Li2AuIn (F-43m): calculated and measured properties

### Volume
| source | value | notes |
|---|---|---|
| revTPSS | 16.58 Å³/atom | calculated |
| GGA-PBE | 17.49 Å³/atom | calculated |
| PET-OMAD-S (machine-learned potential) | 16.65 Å³/atom | calculated |
| AM05 | 16.94 Å³/atom | calculated |
| r2SCAN+rVV10 | 16.77 Å³/atom | calculated |
| r²SCAN | 16.99 Å³/atom | calculated |
| DFT-LDA | 16.04 Å³/atom | calculated |
| GGA-PBEsol | 16.64 Å³/atom | calculated |
| HISS | 17.04 Å³/atom | calculated |
| HSE | 17.08 Å³/atom | calculated |
| experiment | 16.90 Å³/atom | diffraction |

### Lattice constant a
| source | value | notes |
|---|---|---|
| GGA-PBEsol | 6.433 Å | calculated |
| r²SCAN | 6.479 Å | calculated |
| experiment | 6.466 Å | diffraction |